[HSE06+D3] Rb2(NO2)Cl (Pmc2_1, No. 26): atomic volume = 21.4 Å3/atom
[r²SCAN] LaMgHg (P-62m, No. 189): atomic volume = 27.1 Å3/atom
[r²SCAN] LiTlCdS2 (R3m, No. 160): atomic volume = 23.2 Å3/atom
[r²SCAN] YPaH6 (Pm-3, No. 200): atomic volume = 9.0 Å3/atom
[r²SCAN] BaCu2As4 (I4/mmm), no spin: atomic volume = 22.6 Å3/atom
[r²SCAN] KLaF4 (Cm, No. 8): atomic volume = 15.5 Å3/atom
[r²SCAN] CaZnGe2O6 (R3, No. 146): atomic volume = 11.8 Å3/atom [lab value: CaZnGe2O6 (C2/c): volume = 12.01 Å³/atom (298 K, diffraction)]
[GGA-PBE] NbNi2Si2 (I4/mmm): atomic volume = 13.1 Å3/atom
[r²SCAN] WOsRh2 (P4/mmm): atomic volume = 14.2 Å3/atom
[r2SCAN+rVV10] Sr2AgO2I2 (I4/mmm, No. 139): atomic volume = 24.4 Å3/atom
[r2SCAN+rVV10] BaCuSi2As3 (P2_1/m, No. 11): atomic volume = 22.7 Å3/atom
[r²SCAN] CaCdO2 (R-3m): atomic volume = 13.3 Å3/atom
[rev-vdW-DF2] PbSe2 (I4/mcm, No. 140): atomic volume = 27.1 Å3/atom
[r²SCAN] InTe2 (P-3m1, No. 164): atomic volume = 30.7 Å3/atom
[r2SCAN+rVV10] Na2LiVO4 (Pc, No. 7): atomic volume = 12.8 Å3/atom
[HSE06+D3] Sn(NH3)F2 (Cm, No. 8): atomic volume = 13.0 Å3/atom
[r2SCAN+rVV10] RbTlSe (P4/nmm): atomic volume = 34.7 Å3/atom
[r²SCAN] BaIr2BP (I4mm): atomic volume = 18.7 Å3/atom
[r²SCAN] LuCd3 (Cmcm, No. 63): atomic volume = 22.4 Å3/atom [lab value: volume = 22.39 Å³/atom (diffraction)]
[r2SCAN+rVV10] RaPb2Cl6 (Immm): atomic volume = 30.2 Å3/atom
[r²SCAN] YbAlSi (Cmcm, No. 63): atomic volume = 19.3 Å3/atom
[r2SCAN+rVV10] Tc2O7 (Pbca): atomic volume = 14.5 Å3/atom [lab value: volume = 15.97 Å³/atom (diffraction)]
[r²SCAN] SrHg2Sn2 (C2/m, No. 12): atomic volume = 28.4 Å3/atom
[r2SCAN+rVV10] Cs2Rb3AgSb2 (R3m, No. 160): atomic volume = 41.7 Å3/atom
[r²SCAN] HfPd2 (I4/mmm, No. 139): atomic volume = 16.9 Å3/atom
[r²SCAN] Ti2Ni3Pd3 (P6_3/mmc, No. 194): atomic volume = 13.2 Å3/atom
[r²SCAN] Ac2PdTl4In4 (P4/mmm, No. 123): atomic volume = 27.9 Å3/atom
[GGA-PBEsol] Li2TbAl (Fm-3m, No. 225): atomic volume = 18.5 Å3/atom
[r²SCAN] NdCo2B2 (P2_1/c, No. 14): atomic volume = 12.5 Å3/atom [lab value: NdCo2B2 (P-1): volume = 12.69 Å³/atom (300 K, diffraction)]
[HSE] PbTeO4 (C2/c, No. 15): atomic volume = 13.5 Å3/atom
[r²SCAN] Li2AlF5 (C2/m, No. 12): atomic volume = 10.5 Å3/atom
[r²SCAN] Li2PbMgS4 (Pmn2_1, No. 31): atomic volume = 22.9 Å3/atom